{"formula": "Ba–S pair in Al12Ga24N36", "xc": "VASP (PBE+U)", "defect level position above Ev [eV]": 1.153, "hole capture barrier height [eV]": 0.180, "log10(h⁺ capture coeff.) [cm³/s]": -8.83, "Eem [eV]": 2.22}
{"formula": "B8 magnesium telluride", "case": "start: r²SCAN", "xc": "GW (G₀W₀@r2SCAN)", "calculated band-gap energy [eV]": 2.1, "lab value": "MgTe (F-43m): band gap = 3.6 eV"}
{"formula": "Ba3BiN", "sg": "Pm-3m", "xc": "r2SCAN+rVV10", "calculated band-gap energy [eV]": 0.1}
{"formula": "tetragonal Ba2PdO2Cl2 (001)", "sg": "I4/mmm", "xc": "r2SCAN+rVV10", "work function φ [eV]": 5.8}